Within PW91, CuAu-I-type GaSb0.5As0.5 (+2.25% biaxial strain in the (100) plane) is found to have a theoretical electronic band gap of 0.00 eV. As measured, unstrained GaSb0.5As0.5 (alloy, F-43m) has a band gap of 0.81 eV.
Within DFT-PBE, a sheet of WSeS is found to have an effective mass of electrons of 0.32 m_0.
Within DFT (r2SCAN), Th2Sn [I4/mcm, no. 140] is found to have a frequency of the lowest Γ-point optical mode (negative values denote imaginary frequencies) of 70.18 cm-1.
Within EAM (force field), FeCo6Pt [P4/mmm, no. 123] is found to have a bulk modulus B of 175 GPa.
Within vdW-DF-C09, 21R-SiC [R3m] (+1.6% biaxial strain in the (0001) plane, other dimensions held) is found to have an effective mass of electrons of 0.43 m_0. As measured, unstrained SiC (α, P63mc) has an electron mass of 0.6 m_e (averaged effective mass).
Sc3RuC4 [Immm, no. 71] was studied in DFT-PBEsol, where its unit-cell parameter a equals 3.283 Å, its lattice parameter b equals 4.465 Å, its lattice parameter c equals 12.27 Å, its crystallographic density D_x equals 5.246 g/cm³, its ⟨d_NN⟩ equals 1.871 Å and its min. C–1NN distance equals 1.429 Å. In the lab, it shows a = 3.311, b = 4.489, c = 12.385 Å (293 K, X-ray diffraction, on the paper's own axes).
Within DFT (r2SCAN), Mo [I4/mmm] is found to have a density of states within about 0.4 eV of the Fermi energy of 0.817 states/eV per atom and a frequency of the highest optical mode at Γ in the computed cell of 279.6 cm-1.
RhCuAl [Fmmm, no. 69] was studied in DFT (LDA) (remark: doubtful: it includes the strain energy of another functional's geometry), where its ΔE_f equals -0.16 eV per atom.
Ti2SiGe [Pmmm] was studied in DFT-PBE (remark: without LO-TO splitting), where its highest optical phonon frequency at Γ equals 354 cm-1.
CsTlCl3 [Fm-3m, no. 225] (-3% biaxial strain in the (001) plane) was studied in SevenNet-l3i5 (machine-learned potential), where its mean atomic volume equals 34.9 Å³ per atom.
Ga3Al3P5As [P3m1, no. 156] (+0.5% biaxial strain in the (0001) plane) was studied in HSE06@PBE, where its theoretical lowest direct bandgap equals 2.138 eV.
Within DFT-PBEsol, TiMo2Si6 [C222] is found to have a density of states within about 0.2 eV of the Fermi energy of 0.389 states/eV per atom.